Computed values

FeCoAl2 [Fm-3m], at 5 GPa; DFT (r2SCAN); average volume per atom: 11.1 Å³/atom
TaPdS2 [R-3m]; DFT (PBEsol); average volume per atom: 17.1 Å³/atom
PdCu4 intermetallic [I4/m], ε_[001] = +1.5%, uniaxial; r2SCAN+SOC; average volume per atom: 12.2 Å³/atom; vs experiment: unstrained PdCu4 (P42/m): volume = 12.44 Å³/atom (diffraction)
LuTaN2 [P63/mmc]; DFT-LDA; average volume per atom: 11.1 Å³/atom
Heusler YCu2In [Fm-3m]; rMS-RPBEl; average volume per atom: 18.1 Å³/atom; vs experiment: volume = 17.98 Å³/atom (diffraction)
Hf2ZrAl6 intermetallic [P6/mmm]; MS0; average volume per atom: 17.6 Å³/atom
vanadium sulfide (V2S5) [C2/c]; DFT (r2SCAN); average volume per atom: 18.4 Å³/atom
TaNi3 intermetallic [Pm-3n]; DFT-LDA; average volume per atom: 11.8 Å³/atom; vs experiment: TaNi3 (Pmmn): volume = 12.22 Å³/atom (diffraction)
zirconium titanium arsenide (ZrTiAs) [I4/mmm], under 10 GPa; rMS-RPBEl; average volume per atom: 16.6 Å³/atom
Cu2CdGeS2Se2 [C2]; DFT (r2SCAN); average volume per atom: 21.4 Å³/atom
magnesium zinc lead bromide (MgZnPb2Br8) [C2/m], ε_[010] = -3%, uniaxial; PET-MAD-S 1.6+D3(BJ) (machine-learned potential); average volume per atom: 29.9 Å³/atom
WIr2Cu [I4/mmm]; BLYP; average volume per atom: 15.0 Å³/atom